formula  space group  system  functional  volume per atom [Å^3/atom]  expt.
hexagonal LiCu2  P6/mmm  -  r2SCAN  12.3  -
trigonal CsVMo2O8  P-3m1  -  PBE+U  19.0  volume = 18.45 Å³/atom (diffraction)
monoclinic Sc4InN5  C2/m  [001] axis strained uniaxially by -1.6%  PBEsol  11.4  -
trigonal PtReSe4  P3m1  -  rev-vdW-DF2  21.6  -
cubic Na6AsPO8  P23  at 7.5 GPa  PBE  12.6  -
rhombohedral InAlTe2  R-3m  [11-20] axis strained uniaxially by -1.2%  PET-MAD-S 1.6 (machine-learned potential)  28.5  -
AlBN2  P3m1  -1.6% biaxial strain in the (0001) plane  SevenNet-l3i5 (machine-learned potential)  8.1  -
orthorhombic InGa2As2Sb  Imm2  -  PBE  27.8  -
rhombohedral CdSnO3  R32  (11-20) plane strained biaxially by +0.8%  CHGNet 0.3.0 (machine-learned potential)  13.6  -
monoclinic HfPtS2Se2  P2/m  -  LDA+SOC  20.8  -
trigonal SiGe  P-3m1  (11-20) plane strained biaxially by +0.8%  BLYP  23.8  -
TiHf2NbSi4  Pmmm  -  MACE-MPA-0 (machine-learned potential)  16.5  -